Relaxed structures from a DFT study of K on In's site in InN (P63mc)

They can include metastable forms and reference structures, such as a clean host or a free molecule. Learned potentials proposed many of the starting structures, and made any amorphous part.

A periodic cell (In35KN36, charge -2), relaxed in r2SCAN with forces of up to 0.14 eV/Å left:
72
Lattice="10.6423 0 0 5.3212 9.2165 0 0 0 11.4437" pbc="T T T"
K 10.662 2.057 0.276
N 3.545 2.045 2.131
N 7.098 2.045 2.131
N 8.872 5.114 2.138
N 12.417 5.114 2.134
N 7.094 8.195 2.137
N 14.193 8.193 2.132
N 5.325 5.119 2.164
N 10.645 8.188 2.152
In 5.322 1.027 2.82
In 3.542 4.088 2.826
In 7.106 4.086 2.83
In 5.321 7.178 2.83
In 8.863 7.162 2.821
In 12.425 7.161 2.822
In 1.831 0.991 2.928
In 8.816 0.992 2.919
N 10.644 2.045 2.942
In 10.645 4.157 2.926
N 5.328 1.021 4.99
N 3.56 4.101 4.996
N 7.102 4.097 5
N 5.328 7.171 5
N 8.875 7.17 4.99
N 12.422 7.171 4.991
N 1.871 0.98 5.092
N 8.787 0.976 5.084
N 10.653 4.202 5.09
In 10.648 2.051 5.467
In 3.586 2.06 5.725
In 7.075 2.055 5.725
In 5.332 5.125 5.693
In 8.858 5.142 5.725
In 12.447 5.143 5.726
In 7.111 8.171 5.726
In 10.649 8.192 5.689
In 14.189 8.171 5.726
N 10.641 2.046 7.721
N 3.574 2.065 7.871
N 7.069 2.059 7.872
N 5.324 5.121 7.861
N 8.843 5.13 7.871
N 12.446 5.129 7.872
N 7.093 8.161 7.872
N 10.64 8.188 7.863
N 14.189 8.161 7.873
In 1.752 1.036 8.512
In 8.889 1.034 8.518
In 10.643 4.069 8.518
In 5.317 1.016 8.589
In 3.556 4.098 8.579
In 7.091 4.096 8.575
In 5.321 7.163 8.577
In 8.868 7.165 8.593
In 12.411 7.165 8.589
N 1.965 0.926 10.598
N 8.72 0.935 10.613
N 10.656 4.315 10.603
N 5.332 1.022 10.747
N 3.571 4.107 10.747
N 7.093 4.103 10.744
N 5.329 7.161 10.745
N 8.876 7.17 10.749
N 12.423 7.175 10.747
In 3.546 2.031 11.383
In 7.12 2.029 11.383
In 5.333 5.127 11.436
In 8.9 5.119 11.389
In 12.406 5.124 11.386
In 7.112 8.22 11.388
In 10.648 8.191 11.415
In 14.188 8.221 11.384

A periodic cell (In35KN36, atomic moments summing to 1.4 μB), relaxed in r2SCAN with forces of up to 0.11 eV/Å left:
72
Lattice="10.6423 0 0 5.3212 9.2165 0 0 0 11.4437" pbc="T T T"
In 3.585 2.067 0.009
In 7.056 2.069 0.013
In 12.46 5.143 0.014
In 8.849 5.153 0.013
In 14.187 8.147 0.012
In 7.115 8.167 0.007
N 10.647 8.194 2.147
N 3.552 2.049 2.17
N 7.096 2.049 2.172
N 5.327 5.123 2.155
N 8.877 5.122 2.173
N 12.42 5.121 2.172
N 7.102 8.195 2.17
N 14.191 8.192 2.171
N 10.643 2.048 2.457
In 1.779 1.026 2.892
In 5.322 1.017 2.851
In 8.868 1.023 2.894
In 3.555 4.099 2.853
In 7.099 4.1 2.854
In 10.648 4.097 2.896
In 5.328 7.17 2.853
In 8.879 7.174 2.85
In 12.411 7.171 2.851
N 5.331 1.02 5.012
N 3.567 4.106 5.014
N 7.1 4.106 5.016
N 5.333 7.165 5.015
N 8.887 7.175 5.012
N 12.42 7.174 5.013
N 1.811 1.013 5.069
N 8.853 1.012 5.072
N 10.654 4.125 5.074
In 10.654 2.047 5.659
In 3.574 2.061 5.704
In 7.088 2.061 5.703
In 5.333 5.126 5.72
In 8.868 5.135 5.705
In 12.442 5.132 5.705
In 7.111 8.181 5.705
In 10.654 8.197 5.716
In 14.198 8.177 5.704
N 10.641 2.035 7.875
N 3.571 2.063 7.859
N 7.071 2.062 7.861
N 5.325 5.119 7.889
N 8.85 5.126 7.865
N 12.441 5.125 7.864
N 7.096 8.162 7.862
N 10.645 8.19 7.887
N 14.192 8.158 7.862
In 1.805 1.006 8.495
In 8.838 1.002 8.481
In 10.646 4.111 8.484
In 5.32 1.025 8.571
In 3.552 4.095 8.57
In 7.096 4.095 8.571
In 5.324 7.167 8.571
In 8.869 7.163 8.572
In 12.417 7.161 8.571
N 8.556 0.844 10.601
N 2.07 0.869 10.608
N 10.656 4.434 10.604
N 5.324 1.02 10.738
N 3.565 4.103 10.744
N 7.104 4.1 10.746
N 5.331 7.174 10.746
N 8.883 7.173 10.737
N 12.413 7.168 10.738
K 10.617 2.036 11.356
In 5.334 5.129 11.435
In 10.649 8.197 11.424

A periodic cell (In35KN36, charge +2), relaxed in r2SCAN with forces of up to 0.33 eV/Å left:
72
Lattice="10.6423 0 0 5.3212 9.2165 0 0 0 11.4437" pbc="T T T"
In 5.334 5.035 0.034
In 7.014 8.121 0.038
In 14.299 8.071 0.029
In 10.656 8.199 0.011
In 3.652 2.161 0.107
In 6.85 2.172 0.11
K 10.115 2.408 0.399
N 8.868 5.14 2.122
N 12.442 5.147 2.135
N 3.532 2.027 2.19
N 7.12 2.022 2.183
N 5.332 5.062 2.184
N 7.074 8.196 2.173
N 10.65 8.2 2.162
N 14.229 8.198 2.164
In 1.772 0.993 2.944
In 5.318 0.985 2.921
N 10.623 2.099 2.921
In 3.523 4.112 2.897
In 7.14 4.11 2.896
In 10.659 4.237 2.945
In 5.33 7.124 2.884
In 8.875 7.179 2.856
In 12.426 7.182 2.853
In 8.839 0.96 3.015
N 3.554 4.098 5.04
N 7.117 4.09 5.042
N 5.334 7.136 5.027
N 8.882 7.191 5.005
N 12.426 7.193 5.004
N 1.854 0.986 5.117
N 5.333 1.034 5.058
N 10.655 4.27 5.075
N 8.804 0.975 5.166
In 10.653 2.131 5.388
In 3.575 2.065 5.732
In 5.337 5.098 5.724
In 8.859 5.17 5.747
In 12.45 5.171 5.744
In 14.203 8.135 5.729
In 7.106 8.155 5.709
In 10.654 8.188 5.723
In 7.078 2.066 5.758
N 10.635 2.211 7.607
N 3.543 2.042 7.931
N 5.331 5.061 7.888
N 8.826 5.176 7.889
N 12.468 5.168 7.885
N 7.066 8.178 7.878
N 10.65 8.193 7.893
N 14.225 8.159 7.896
N 7.1 2.033 7.957
In 1.671 1.077 8.218
In 8.975 1.057 8.226
In 10.647 4.175 8.508
In 5.312 1.007 8.56
In 3.536 4.096 8.563
In 7.121 4.094 8.568
In 5.334 7.1 8.563
In 8.858 7.208 8.573
In 12.428 7.191 8.588
N 0.648 0.543 10.235
N 10.047 0.497 10.22
N 10.64 4.5 10.583
N 5.271 1.033 10.745
N 3.504 4.074 10.746
N 5.354 6.978 10.743
N 8.825 7.344 10.736
N 7.173 4.067 10.751
N 12.478 7.305 10.753
In 12.397 5.206 11.414
In 8.889 5.281 11.396

A periodic cell (In35KN36, charge +2, atomic moments summing to 1.3 μB), relaxed in r2SCAN with forces of up to 1.14 eV/Å left:
72
Lattice="10.6423 0 0 5.3212 9.2165 0 0 0 11.4437" pbc="T T T"
In 3.428 2.064 0.033
In 5.312 5.014 0.029
In 10.646 8.223 0.011
In 6.772 2.184 0.115
In 7.046 8.05 0.081
In 14.269 7.984 0.062
K 10.117 2.4 0.427
N 8.877 5.145 2.128
N 12.444 5.157 2.135
N 3.548 2.049 2.177
N 7.131 2.034 2.182
N 5.341 5.087 2.18
N 7.082 8.213 2.195
N 10.652 8.209 2.161
N 14.227 8.217 2.173
In 5.313 1.01 2.891
N 10.631 2.1 2.947
In 3.536 4.112 2.87
In 7.14 4.119 2.888
In 5.333 7.134 2.889
In 8.888 7.182 2.864
In 12.416 7.186 2.857
In 1.801 1.025 2.95
In 8.837 0.98 3.032
In 10.668 4.239 2.952
N 5.34 1.034 5.035
N 3.561 4.117 5.023
N 7.118 4.104 5.037
N 5.338 7.143 5.029
N 8.89 7.189 5.01
N 12.425 7.194 5.005
N 1.863 0.994 5.144
N 10.66 4.272 5.086
N 8.809 0.984 5.2
In 10.665 2.139 5.393
In 3.601 2.087 5.707
In 7.062 2.082 5.743
In 5.338 5.105 5.728
In 12.458 5.171 5.746
In 14.203 8.125 5.72
In 7.114 8.152 5.696
In 10.658 8.201 5.719
In 8.862 5.169 5.752
N 10.651 2.187 7.649
N 7.096 2.045 7.95
N 3.568 2.062 7.904
N 5.332 5.076 7.893
N 8.832 5.166 7.893
N 12.468 5.164 7.887
N 7.079 8.168 7.87
N 10.652 8.202 7.889
N 14.223 8.154 7.897
In 8.952 1.043 8.122
In 1.726 1.06 8.137
In 10.652 4.168 8.52
In 5.314 1.014 8.576
In 3.541 4.104 8.583
In 7.118 4.102 8.581
In 5.339 7.112 8.571
In 8.872 7.2 8.568
In 12.42 7.187 8.585
N 0.683 0.499 10.239
N 10.107 0.533 10.267
N 10.635 4.482 10.589
N 5.22 1.046 10.748
N 8.834 7.324 10.728
N 12.455 7.297 10.748
N 3.512 4.067 10.756
N 7.161 4.073 10.761
N 5.349 6.99 10.754
In 12.397 5.177 11.412
In 8.888 5.264 11.402

A periodic cell (In35KN36, charge +4, atomic moments summing to 1.3 μB), relaxed in r2SCAN with forces of up to 0.47 eV/Å left:
72
Lattice="10.6423 0 0 5.3212 9.2165 0 0 0 11.4437" pbc="T T T"
In 5.319 5.025 0.015
In 8.845 5.2 0.006
In 10.638 8.22 0.023
In 3.788 2.172 0.117
In 6.956 2.171 0.114
In 7.042 7.946 0.1
In 14.249 7.986 0.109
K 11.101 2.498 0.454
N 8.845 5.139 2.147
N 12.389 5.129 2.123
N 3.499 2.021 2.183
N 7.102 2.03 2.192
N 5.299 5.074 2.162
N 7.06 8.2 2.192
N 10.63 8.196 2.161
N 14.194 8.195 2.197
In 5.31 0.986 2.903
N 10.643 2.09 2.895
In 3.496 4.115 2.886
In 7.098 4.117 2.894
In 5.306 7.118 2.902
In 8.871 7.178 2.875
In 12.383 7.173 2.879
In 1.79 0.97 3.033
In 8.85 0.998 2.967
In 10.611 4.231 2.993
N 5.312 1.031 5.032
N 3.527 4.112 5.028
N 7.087 4.115 5.035
N 5.312 7.136 5.033
N 8.871 7.186 5.016
N 12.4 7.189 5.019
N 10.634 4.256 5.115
N 1.837 0.983 5.205
N 8.791 0.991 5.157
In 10.628 2.127 5.396
In 3.592 2.09 5.717
In 7.042 2.086 5.703
In 5.306 5.103 5.727
In 8.83 5.17 5.749
In 7.088 8.116 5.71
In 14.182 8.139 5.694
In 10.634 8.201 5.723
In 12.433 5.173 5.751
N 10.627 2.165 7.653
N 3.549 2.057 7.924
N 7.066 2.062 7.909
N 5.306 5.079 7.893
N 8.822 5.168 7.902
N 12.44 5.174 7.906
N 7.057 8.158 7.895
N 10.628 8.206 7.893
N 14.212 8.171 7.885
In 1.713 1.043 8.054
In 8.899 1.053 8.075
In 10.63 4.146 8.417
In 5.314 1.019 8.553
In 3.521 4.102 8.56
In 7.093 4.103 8.555
In 5.307 7.111 8.554
In 8.856 7.203 8.569
In 12.411 7.217 8.552
N 0.519 0.535 10.27
N 9.977 0.586 10.306
N 10.658 4.555 10.537
N 5.358 1.034 10.735
N 3.478 4.067 10.744
N 7.149 4.074 10.732
N 5.316 7.005 10.741
N 8.851 7.263 10.74
N 12.446 7.319 10.722
In 12.467 5.29 11.426

A periodic cell (In35KN36, charge -1, atomic moments summing to 0.7 μB), relaxed in r2SCAN with forces of up to 0.16 eV/Å left:
72
Lattice="10.6423 0 0 5.3212 9.2165 0 0 0 11.4437" pbc="T T T"
K 10.578 1.996 0.202
N 3.553 2.051 2.136
N 7.1 2.051 2.143
N 8.878 5.121 2.14
N 12.426 5.122 2.136
N 7.101 8.199 2.139
N 14.197 8.195 2.143
N 5.331 5.124 2.165
N 10.649 8.194 2.154
In 5.321 1.028 2.835
In 3.548 4.095 2.835
In 7.113 4.099 2.841
In 5.333 7.18 2.84
In 8.869 7.167 2.83
In 12.422 7.164 2.835
In 1.828 1 2.917
In 8.816 0.994 2.934
N 10.64 2.046 2.873
In 10.651 4.154 2.914
N 5.331 1.027 4.999
N 3.565 4.105 5.001
N 7.107 4.103 5.007
N 5.334 7.174 5.006
N 8.88 7.174 4.995
N 12.426 7.174 4.999
N 1.865 0.988 5.086
N 8.796 0.982 5.097
N 10.658 4.194 5.082
In 10.652 2.055 5.468
In 3.583 2.065 5.721
In 7.076 2.064 5.723
In 5.335 5.128 5.696
In 8.867 5.145 5.723
In 12.449 5.141 5.722
In 7.116 8.177 5.724
In 10.652 8.196 5.69
In 14.195 8.168 5.723
N 10.645 2.048 7.742
N 3.573 2.068 7.873
N 7.068 2.062 7.88
N 5.328 5.121 7.866
N 8.852 5.129 7.873
N 12.447 5.125 7.872
N 7.099 8.168 7.874
N 10.644 8.19 7.864
N 14.191 8.158 7.879
In 8.887 1.032 8.449
In 1.764 1.036 8.504
In 10.65 4.08 8.514
In 5.313 1.016 8.575
In 3.56 4.101 8.576
In 7.097 4.104 8.57
In 5.33 7.162 8.57
In 8.873 7.166 8.584
In 12.408 7.159 8.575
N 1.971 0.928 10.605
N 8.593 0.863 10.575
N 10.661 4.298 10.614
N 5.327 1.016 10.739
N 3.578 4.111 10.746
N 7.105 4.11 10.743
N 5.339 7.167 10.742
N 8.882 7.171 10.743
N 12.416 7.171 10.739
In 3.544 2.05 11.401
In 7.062 2.071 11.421
In 5.34 5.129 11.442
In 8.906 5.129 11.401
In 12.414 5.111 11.4
In 14.193 8.148 11.421
In 7.126 8.21 11.401
In 10.644 8.188 11.426

A periodic cell (In35KN36, charge +1, atomic moments summing to 2.1 μB), relaxed in r2SCAN with forces of up to 0.15 eV/Å left:
72
Lattice="10.6423 0 0 5.3212 9.2165 0 0 0 11.4437" pbc="T T T"
In 3.613 2.081 0.003
In 8.829 5.156 -0.001
In 12.472 5.159 0.004
N 5.322 5.119 2.142
N 10.645 8.193 2.141
N 3.552 2.053 2.16
N 7.091 2.054 2.156
N 8.865 5.121 2.161
N 12.422 5.119 2.162
N 7.095 8.184 2.159
N 14.196 8.184 2.156
N 10.646 2.049 2.56
In 5.325 1.015 2.848
In 8.882 7.174 2.848
In 12.41 7.174 2.846
In 1.848 0.98 2.906
In 8.797 0.982 2.903
In 3.558 4.103 2.854
In 7.086 4.101 2.851
In 10.642 4.181 2.921
In 5.321 7.156 2.852
N 5.33 1.022 5.007
N 3.56 4.102 5.011
N 7.098 4.104 5.009
N 5.332 7.163 5.01
N 8.883 7.176 5.007
N 12.422 7.175 5.006
N 1.791 1.019 5.064
N 8.866 1.021 5.062
N 10.649 4.115 5.076
In 3.575 2.062 5.703
In 7.085 2.064 5.704
In 10.649 2.051 5.717
In 5.33 5.122 5.715
In 8.855 5.139 5.709
In 12.445 5.138 5.708
In 7.104 8.171 5.705
In 10.654 8.197 5.71
In 14.201 8.174 5.704
N 10.639 2.041 7.909
N 3.563 2.054 7.86
N 7.078 2.056 7.859
N 5.321 5.114 7.881
N 8.847 5.126 7.864
N 12.435 5.127 7.863
N 7.094 8.165 7.861
N 10.644 8.187 7.878
N 14.193 8.166 7.858
In 1.798 1.003 8.486
In 8.838 1.001 8.51
In 10.641 4.12 8.488
In 5.323 1.02 8.559
In 3.549 4.091 8.56
In 7.091 4.09 8.563
In 5.319 7.161 8.56
In 8.871 7.165 8.563
In 12.418 7.167 8.563
N 2.075 0.86 10.617
N 8.621 0.879 10.632
N 10.653 4.431 10.617
N 5.325 1.019 10.726
N 3.557 4.102 10.733
N 7.097 4.097 10.737
N 5.324 7.167 10.734
N 8.887 7.175 10.73
N 12.413 7.174 10.73
In 7.066 2.063 11.436
K 10.672 2.057 11.437
In 5.328 5.124 11.423
In 7.108 8.131 11.442
In 10.652 8.199 11.418
In 14.189 8.157 11.436

A periodic cell (In35KN36, charge +3, atomic moments summing to 0.7 μB), relaxed in r2SCAN with forces of up to 0.90 eV/Å left:
72
Lattice="10.6423 0 0 5.3212 9.2165 0 0 0 11.4437" pbc="T T T"
In 5.315 5.038 0.013
In 10.636 8.208 0.018
In 3.85 2.183 0.109
In 7.013 2.182 0.1
In 7.038 7.959 0.094
In 14.233 7.986 0.104
K 11.358 2.368 0.48
N 12.396 5.137 2.108
N 8.832 5.154 2.137
N 3.501 2.021 2.175
N 7.108 2.036 2.186
N 5.297 5.08 2.163
N 7.054 8.21 2.195
N 10.631 8.2 2.16
N 14.194 8.201 2.198
In 5.314 0.993 2.895
N 10.655 2.088 2.94
In 3.49 4.119 2.876
In 7.1 4.126 2.884
In 10.607 4.23 2.943
In 5.303 7.123 2.899
In 8.868 7.178 2.865
In 12.384 7.166 2.872
In 8.855 1.005 2.963
In 1.807 0.962 3.071
N 5.308 1.034 5.028
N 3.523 4.113 5.022
N 7.083 4.122 5.027
N 5.306 7.141 5.033
N 8.866 7.192 5.007
N 12.396 7.19 5.013
N 10.63 4.278 5.075
N 1.836 0.987 5.24
N 8.784 0.997 5.16
In 10.619 2.156 5.389
In 3.597 2.097 5.733
In 7.037 2.094 5.699
In 5.3 5.105 5.726
In 8.836 5.171 5.748
In 7.087 8.109 5.72
In 14.172 8.145 5.696
In 10.63 8.2 5.72
In 12.421 5.171 5.756
N 10.615 2.2 7.642
N 3.542 2.053 7.939
N 7.055 2.071 7.902
N 5.295 5.082 7.892
N 8.812 5.172 7.888
N 12.434 5.17 7.901
N 7.051 8.161 7.898
N 10.621 8.205 7.889
N 14.201 8.18 7.883
In 1.684 1.053 8.036
In 8.9 1.071 8.064
In 10.617 4.167 8.53
In 5.314 1.015 8.557
In 3.508 4.105 8.57
In 7.09 4.113 8.556
In 5.296 7.117 8.554
In 8.851 7.196 8.582
In 12.403 7.208 8.556
N 0.462 0.532 10.245
N 9.918 0.605 10.296
N 10.647 4.382 10.617
N 5.407 1.029 10.738
N 7.14 4.094 10.732
N 5.309 7.019 10.743
N 8.838 7.28 10.747
N 12.444 7.319 10.721
N 3.48 4.074 10.754
In 8.914 5.163 11.421
In 12.376 5.256 11.382

A periodic cell (In35KN36, charge -1, atomic moments summing to 0.7 μB), relaxed in r2SCAN:
72
Lattice="10.6423 0 0 5.3212 9.2165 0 0 0 11.4437" pbc="T T T"
In 3.559 2.079 0.01
In 7.046 2.092 0.028
In 8.902 5.129 0.003
In 12.401 5.117 0.002
In 5.331 5.153 0.005
In 7.131 8.199 0.005
In 14.166 8.15 0.021
N 3.548 2.068 2.182
N 7.088 2.065 2.19
N 5.322 5.143 2.172
N 8.869 5.134 2.182
N 12.415 5.136 2.179
N 7.097 8.212 2.18
N 10.638 8.208 2.159
N 14.181 8.21 2.184
N 10.634 2.054 2.525
In 1.777 1.041 2.909
In 5.312 1.031 2.859
In 8.856 1.037 2.925
In 3.546 4.117 2.858
In 7.097 4.119 2.862
In 10.642 4.109 2.896
In 5.322 7.193 2.858
In 8.868 7.181 2.855
In 12.401 7.18 2.856
N 5.322 1.035 5.023
N 3.56 4.126 5.024
N 7.092 4.123 5.028
N 5.324 7.185 5.024
N 8.877 7.189 5.021
N 12.408 7.189 5.021
N 1.81 1.028 5.091
N 8.835 1.024 5.103
N 10.646 4.149 5.081
In 3.567 2.081 5.72
In 7.074 2.08 5.723
In 10.646 2.07 5.664
In 5.325 5.146 5.733
In 8.865 5.15 5.727
In 12.429 5.148 5.724
In 7.104 8.197 5.724
In 10.643 8.212 5.732
In 14.185 8.188 5.722
N 3.564 2.083 7.871
N 7.053 2.078 7.878
N 10.633 2.051 7.876
N 5.318 5.138 7.902
N 8.846 5.138 7.88
N 12.431 5.135 7.876
N 7.09 8.179 7.877
N 10.634 8.204 7.903
N 14.177 8.17 7.878
In 1.792 1.03 8.536
In 8.836 1.025 8.488
In 5.302 1.038 8.601
In 3.542 4.113 8.594
In 7.092 4.113 8.592
In 10.639 4.122 8.57
In 5.317 7.188 8.589
In 8.858 7.173 8.606
In 12.403 7.165 8.601
N 8.508 0.842 10.598
N 2.066 0.893 10.622
N 10.654 4.314 10.659
N 5.321 1.034 10.764
N 3.567 4.128 10.765
N 7.097 4.122 10.765
N 5.327 7.202 10.764
N 8.872 7.163 10.763
N 12.407 7.167 10.763
K 10.581 1.926 11.413
In 10.635 8.197 11.429

A periodic cell (In35KN36, charge +2), relaxed in r2SCAN with forces of up to 1.13 eV/Å left:
72
Lattice="10.6423 0 0 5.3212 9.2165 0 0 0 11.4437" pbc="T T T"
In 5.313 5.043 0.048
In 6.995 8.077 0.013
In 14.272 8.094 0.029
In 10.639 8.192 0.026
In 3.842 2.172 0.098
In 7.018 2.178 0.097
K 11.319 2.356 0.447
N 12.401 5.133 2.109
N 8.823 5.154 2.136
N 3.507 2.013 2.166
N 7.101 2.033 2.184
N 5.295 5.064 2.196
N 7.047 8.204 2.156
N 10.63 8.196 2.175
N 14.195 8.193 2.16
In 5.313 0.993 2.914
In 8.862 0.991 2.939
N 10.651 2.094 2.922
In 3.481 4.101 2.89
In 7.106 4.114 2.901
In 10.603 4.232 2.931
In 5.302 7.13 2.877
In 8.843 7.183 2.853
In 12.405 7.166 2.86
In 1.797 0.953 3.038
N 3.518 4.091 5.039
N 7.087 4.102 5.045
N 5.305 7.144 5.022
N 8.852 7.198 5.003
N 12.406 7.191 5.01
N 5.307 1.039 5.052
N 8.785 0.99 5.112
N 10.626 4.283 5.064
N 1.833 0.987 5.187
In 10.617 2.147 5.388
In 7.064 2.069 5.731
In 5.299 5.103 5.713
In 8.835 5.175 5.748
In 7.077 8.136 5.73
In 10.628 8.191 5.71
In 14.179 8.165 5.71
In 3.57 2.071 5.767
In 12.418 5.169 5.754
N 10.61 2.22 7.603
N 7.078 2.054 7.932
N 5.294 5.069 7.877
N 8.806 5.18 7.892
N 12.437 5.173 7.903
N 7.046 8.166 7.897
N 10.623 8.2 7.881
N 14.205 8.187 7.885
N 3.522 2.035 7.972
In 1.634 1.067 8.197
In 8.946 1.085 8.232
In 10.615 4.17 8.528
In 5.317 1.007 8.559
In 3.51 4.101 8.573
In 7.087 4.111 8.56
In 5.296 7.102 8.562
In 8.845 7.206 8.584
In 12.41 7.213 8.562
N 0.564 0.51 10.209
N 9.949 0.551 10.247
N 10.637 4.398 10.62
N 5.412 1.02 10.744
N 7.131 4.092 10.738
N 5.308 6.976 10.738
N 12.455 7.319 10.729
N 3.485 4.068 10.759
N 8.825 7.297 10.751
In 8.896 5.193 11.414
In 12.384 5.263 11.38

A periodic cell (In35KN36, charge -1, atomic moments summing to 0.7 μB), relaxed in r2SCAN:
72
Lattice="10.6423 0 0 5.3212 9.2165 0 0 0 11.4437" pbc="T T T"
In 7.051 2.075 0.006
In 14.188 8.139 0.006
N 10.65 8.194 2.147
N 3.556 2.054 2.159
N 7.097 2.05 2.169
N 5.335 5.128 2.156
N 8.88 5.123 2.164
N 12.429 5.122 2.162
N 7.105 8.2 2.164
N 14.194 8.193 2.169
N 10.641 2.045 2.525
In 5.319 1.019 2.842
In 3.56 4.101 2.841
In 7.11 4.103 2.846
In 5.335 7.178 2.847
In 8.877 7.171 2.839
In 12.414 7.167 2.844
In 1.785 1.029 2.888
In 8.863 1.021 2.906
In 10.652 4.101 2.885
N 5.328 1.02 5.007
N 3.571 4.108 5.006
N 7.102 4.104 5.012
N 5.333 7.17 5.012
N 8.884 7.177 5.007
N 12.418 7.174 5.008
N 1.818 1.012 5.071
N 8.84 1.006 5.083
N 10.656 4.14 5.067
In 10.652 2.054 5.633
In 3.573 2.064 5.705
In 7.082 2.061 5.708
In 5.336 5.128 5.716
In 8.872 5.138 5.711
In 12.443 5.132 5.707
In 7.113 8.184 5.712
In 10.652 8.196 5.717
In 14.195 8.174 5.71
N 10.638 2.043 7.846
N 3.569 2.07 7.855
N 7.063 2.062 7.864
N 5.329 5.123 7.885
N 8.852 5.13 7.862
N 12.446 5.122 7.857
N 7.099 8.169 7.865
N 10.643 8.19 7.888
N 14.188 8.156 7.866
In 1.794 1.022 8.524
In 8.848 1.012 8.469
In 10.649 4.112 8.534
In 5.307 1.026 8.583
In 3.554 4.098 8.579
In 7.103 4.098 8.573
In 5.328 7.172 8.573
In 8.866 7.162 8.594
In 12.412 7.15 8.584
N 8.528 0.828 10.583
N 2.034 0.904 10.611
N 10.669 4.355 10.62
N 5.327 1.022 10.745
N 3.583 4.115 10.75
N 7.115 4.106 10.747
N 5.341 7.183 10.748
N 12.421 7.166 10.746
N 8.875 7.166 10.751
K 10.565 1.979 11.407
In 3.557 2.06 11.429
In 5.349 5.137 11.434
In 8.908 5.132 11.429
In 12.425 5.114 11.429
In 7.132 8.209 11.43
In 10.646 8.188 11.416

A periodic cell (In69KN70, atomic moments summing to 1.4 μB), relaxed in r2SCAN:
140
Lattice="10.6423 6.1444 -5.7219 3.5474 12.2887 5.7219 12.4161 -3.0722 5.7219" pbc="T T T"
N 8.861 5.111 -3.554
N 12.415 5.113 -3.56
N 10.633 8.197 -3.307
In 7.089 4.086 -2.861
In 10.646 4.101 -2.872
In 12.411 7.168 -2.868
In 8.866 7.166 -2.848
N 20.915 3.881 -0.849
N 7.1 4.09 -0.695
N 10.638 4.099 -0.703
N 14.177 4.09 -0.716
N 17.683 4.081 -0.717
N 12.44 7.15 -0.676
N 8.84 7.152 -0.668
N 15.967 7.165 -0.7
N 14.188 10.235 -0.693
N 10.641 10.274 -0.659
N 12.422 13.311 -0.691
In 10.641 8.191 -0.075
In 3.588 2.028 -0.002
In 7.125 2.047 0
In 14.208 2.049 -0.039
In 10.647 2.052 -0.036
In 5.333 5.116 -0.004
In 8.866 5.116 0.002
In 12.412 5.112 -0.009
In 15.93 5.12 -0.015
In 19.406 5.136 0.018
In 7.087 8.189 0.006
In 14.191 8.19 -0.004
In 17.727 8.196 -0.012
In 8.855 11.264 0.008
In 12.423 11.265 0.008
In 15.956 11.256 -0.003
In 14.199 14.329 -0.004
N 5.315 -1.025 2.147
N 10.627 2.056 2.132
N 14.218 2.061 2.129
N 10.637 8.19 2.124
N 3.556 2.046 2.17
N 7.1 2.048 2.171
N 17.742 2.048 2.159
N 1.778 5.124 2.177
N 5.317 5.117 2.165
N 8.863 5.116 2.169
N 12.415 5.107 2.164
N 15.963 5.119 2.152
N 19.497 5.116 2.169
N 7.086 8.19 2.171
N 14.191 8.192 2.169
N 17.743 8.192 2.158
N 21.28 8.192 2.171
N 8.853 11.267 2.175
N 12.419 11.262 2.178
N 15.962 11.26 2.167
N 19.509 11.263 2.16
N 10.64 14.331 2.16
N 14.195 14.335 2.167
N 17.738 14.326 2.164
In 12.425 1.055 2.745
In 5.322 1.019 2.848
In 8.871 1.019 2.839
In 15.969 1.018 2.848
In 10.635 4.097 2.848
In 14.194 4.1 2.85
In 8.871 7.172 2.836
In 12.403 7.168 2.824
In 15.966 7.165 2.839
In 10.632 10.23 2.83
In 12.415 13.315 2.847
In 19.518 13.313 2.84
In 17.734 16.383 2.836
In 3.548 4.085 2.861
In 7.091 4.095 2.856
In 17.727 4.089 2.862
In 5.319 7.163 2.859
In 19.511 7.162 2.86
In 23.059 7.168 2.884
In 7.083 10.238 2.867
In 14.191 10.238 2.861
In 17.737 10.24 2.851
In 21.285 10.242 2.85
In 8.865 13.313 2.869
In 15.966 13.307 2.856
N 12.421 1.44 4.878
N 5.584 13.165 4.921
N 8.868 1.018 5.016
N 15.976 1.016 5.021
N 7.091 4.095 5.026
N 10.625 4.131 5.016
N 14.209 4.133 5.018
N 17.732 4.091 5.028
N 5.322 7.154 5.028
N 8.875 7.163 5.01
N 12.409 7.165 4.998
N 15.971 7.17 5.003
N 19.512 7.159 5.021
N 3.555 10.232 5.021
N 7.115 10.188 5.027
N 10.637 10.232 5.003
N 14.195 10.238 5.037
N 17.738 10.242 5.024
N 21.278 10.227 5.012
N 8.931 13.313 5.029
N 12.434 13.312 5.011
N 15.974 13.302 5.034
N 19.52 13.309 5.003
N 23.03 13.267 5.009
K 12.347 -0.994 5.574
In 10.569 2.114 5.746
In 14.275 2.108 5.749
In 8.852 5.137 5.712
In 12.415 5.127 5.702
In 15.981 5.141 5.723
In 7.102 8.167 5.713
In 10.642 8.192 5.696
In 14.186 8.174 5.677
In 17.74 8.189 5.696
In 5.35 11.245 5.714
In 23.047 11.231 5.718
In 8.861 11.262 5.693
In 12.4 11.265 5.676
In 15.969 11.256 5.723
In 19.518 11.268 5.694
In 24.813 14.235 5.738
In 21.282 14.327 5.711
N 14.187 8.157 7.845
N 17.732 8.169 7.85
N 12.39 11.273 7.846
N 19.534 11.279 7.848
N 12.416 5.11 7.872
N 15.964 5.117 7.89
N 10.648 8.19 7.869
N 15.971 11.255 7.93
In 14.154 10.213 8.47
In 14.19 4.101 8.586
In 12.411 7.156 8.562
In 15.967 7.169 8.57
In 10.629 10.237 8.556
In 17.792 10.212 8.561
